Calculated properties

We ran r2SCAN meta-GGA on Pt$_2$Nb$_3$N [P4$_1$32, No. 213] and found that its volume is 14.5 Å³/atom.

When Ga$_3$Fe$_2$Y$_3$O$_{12}$ garnet is calculated with r2SCAN+U, the volume is 11.8 Å³/atom.

When Fe$_2$La$_2$GeSi [P4mm, No. 99] is calculated with r2SCAN meta-GGA, the volume is 21.1 Å³/atom.

When Pt$_2$WV [Cmmm, No. 65] is calculated with r2SCAN meta-GGA, the volume is 14.8 Å³/atom.

We ran r2SCAN+rVV10 on C$_3$H$_9$Cl$_3$GaOP [Cc, No. 9] and found that its volume is 13.3 Å³/atom. Measurements on C3H9Cl3GaOP (Cc) find a volume of 13.82 Å³/atom (diffraction).

We ran r2SCAN meta-GGA on Ag$_3$SeS [P-1, No. 2] and found that its volume is 21.7 Å³/atom.

We ran r2SCAN meta-GGA on TiNF [P4/nmm] and found that its volume is 11.7 Å³/atom.

We ran r2SCAN+U+rVV10 on WK$_3$Br$_2$Cl$_6$ [C2/m, No. 12] and found that its volume is 31.2 Å³/atom.